Computed values

tantalum aluminum boride (TaAlB) (space group Cmcm), constrained to the MoAlB lattice
functional: r²SCAN
intrinsic resistivity at 300 K: 13.4 micro-ohm cm

molybdenum nitride (Mo3N) (space group R-3c)
functional: r²SCAN
intrinsic resistivity at 300 K: 41.9 micro-ohm cm

rhodium palladium nickel germanide (RhPdNi2Ge2) (space group P4mm)
functional: r²SCAN
intrinsic resistivity at 300 K: 20.8 micro-ohm cm

C1 Hf4 N1 (space group I-4m2)
functional: PBEsol
intrinsic resistivity at 300 K: 25.0 micro-ohm cm

CaF2-type NiSi2, ε_biax = +2.4% in the (111) plane
functional: PBEsol
intrinsic resistivity at 300 K: 11.6 micro-ohm cm
lab value: unstrained NiSi2 (Fm-3m): resistivity = 50 μΩ cm (295 K)

TaNbCN (space group Imm2), on the lattice of TaMoCN
functional: PBEsol
intrinsic resistivity at 300 K: 30.9 micro-ohm cm

Mg-Y-Sc-Al compound MgYScAl (space group F-43m)
functional: PBEsol
intrinsic resistivity at 300 K: 29.5 micro-ohm cm

body-centered cubic Na, ε_biax = -1.5% in the (111) plane
functional: PBEsol
intrinsic resistivity at 300 K: 3.4 micro-ohm cm
lab value: unstrained Na (Im-3m): resistivity = 4.29 μΩ cm